Calculated properties

| Crystal | Symmetry | System | Functional | Remark | Result | experimental value |
|---|---|---|---|---|---|---|
| TaPt3Se8 | C2/m, no. 12 | -1.6% axial strain in the [001] direction | rVV10 | - | density of states within about 0.4 eV of the Fermi energy 0.338 states/eV per atom; strain energy per atom 1.438 meV atom⁻¹; σ (uniaxial, tension positive) -1.337 GPa | - |
| Co5Al6 | Immm, no. 71 | - | BEEF-vdW | - | density of states within about 0.4 eV of the Fermi energy 0.479 states/eV per atom | - |
| UPt2In | I4/mmm, no. 139 | +2% (001) biaxial strain | LDA (VWN) | - | density of states within about 0.4 eV of the Fermi energy 1.829 states/eV per atom; largest atomic spin magnetic moment 1.366 Bohr magnetons | - |
| Au9InSn2 | P-6m2, no. 187 | +3% (0001) biaxial strain | GGA-PBEsol | - | density of states within about 0.4 eV of the Fermi energy 0.335 states/eV per atom; mean in-plane stress (negative in compression) 0.907 GPa | - |
| C18H12N2Se2 | P-1, no. 2 | - | OFR2 | doubtful: the result may owe much to the strain of another method's geometry | density of states within about 0.4 eV of the Fermi energy 0.069 states/eV per atom | - |
| Sr2Ni2SnSi3 | Cm | +1.5% uniaxial strain along [100] | HISS | - | density of states within about 0.4 eV of the Fermi energy 0.295 states/eV per atom; strain energy per atom 1.569 meV atom⁻¹; σ (uniaxial, tension positive) 1.707 GPa | - |
| In8Ge3 | C2/m | +1.2% biaxial strain in the (001) plane | BEEF-vdW | doubtful | density of states within about 0.4 eV of the Fermi energy 0.446 states/eV per atom | - |
| Zr2Fe2GeSb | I-42d, no. 122 | in the ferromagnetic phase | LAK | - | density of states within about 0.4 eV of the Fermi energy 0.325 states/eV per atom; spin polarization near E_F -84.35 %; largest atomic spin magnetic moment 2.195 Bohr magnetons | - |
| Co6SnTeSe | I4mm, no. 107 | spin-paired calculation | r²SCAN | - | density of states within about 0.4 eV of the Fermi energy 1.165 states/eV per atom; relative energy (reference: run with ferromagnetic initial moments) 156.9 meV per Co atom | - |
| Ni5Te8 | C2/m, no. 12 | - | GGA-PBEsol | - | density of states within about 0.4 eV of the Fermi energy 0.595 states/eV per atom | - |
| Os2Au5Si | Pbam, no. 55 | - | MS0 | - | density of states within about 0.4 eV of the Fermi energy 0.594 states/eV per atom | - |
| ordered YSi1.25Ge0.75 | C2, no. 5 | lattice fixed to that of Y4Sn3Si5 | GGA-PBEsol | - | density of states within about 0.4 eV of the Fermi energy 0.425 states/eV per atom | - |
| V4TiSSe9 | P3m1 | - | rVV10 | - | density of states within about 0.4 eV of the Fermi energy 0.670 states/eV per atom; spin polarization near E_F 28.59 %; Hill shear modulus 23.11 GPa; E_Hill 57.24 GPa; C11 96.64 GPa; C12 14.03 GPa | - |
| Pt6CuSb | P4/mmm, no. 123 | ordering with P4/mmm symmetry, 67% of pairs unlike | HSEsol | doubtful | density of states within about 0.4 eV of the Fermi energy 0.550 states/eV per atom | - |
| Cr2GaN | R3m, no. 160 | in the ferromagnetic phase | AM05 | - | density of states within about 0.4 eV of the Fermi energy 1.050 states/eV per atom; spin polarization near E_F 3.84 %; largest atomic spin magnetic moment 0.104 Bohr magnetons | Cr2GaN (P63/mmc): ordered moment = 1.56 μB (for Cr, 6 K, neutron powder diffraction) |
| Y3Sc3AsS5 | Cm, no. 8 | - | GGA-PBEsol | - | density of states within about 0.4 eV of the Fermi energy 0.441 states/eV per atom | - |
| VTi5ZrN7 | R3m, no. 160 | - | r2SCAN+rVV10 | - | density of states within about 0.4 eV of the Fermi energy 0.457 states/eV per atom | - |
| In5AuSb6 | C222 | - | r²SCAN | - | density of states within about 0.4 eV of the Fermi energy 0.380 states/eV per atom | - |
| BaNbP2O8 | P-3m1, no. 164 | shear strain of +3.38% between the [0001] and [1-100] directions | GGA-PBEsol | doubtful: a missing or small moment may come from starting with too little spin, or none | density of states within about 0.4 eV of the Fermi energy 0.361 states/eV per atom | - |
| ZrPd3Te2Se6 | P1 | - | r²SCAN | - | density of states within about 0.4 eV of the Fermi energy 0.324 states/eV per atom | - |
| Fe2Co2Pt5Au3 | Cm | - | HSE | - | density of states within about 0.4 eV of the Fermi energy 0.307 states/eV per atom; spin polarization near E_F -31.81 %; largest atomic spin magnetic moment 3.624 Bohr magnetons | - |
| Pt2Zn4GaSi | P-6m2, no. 187 | - | r²SCAN | - | density of states within about 0.4 eV of the Fermi energy 0.157 states/eV per atom | - |
| HfNb3Co8Al4 | Pm-3m, no. 221 | - | rMS-RPBEl | - | density of states within about 0.4 eV of the Fermi energy 0.311 states/eV per atom; spin polarization near E_F 95.81 %; largest atomic spin magnetic moment 1.012 Bohr magnetons | - |
| Pd3NiAu2 | P4/mmm | spins alternating (100) planes | r²SCAN | - | density of states within about 0.4 eV of the Fermi energy 0.818 states/eV per atom; largest atomic spin magnetic moment 1.052 Bohr magnetons | - |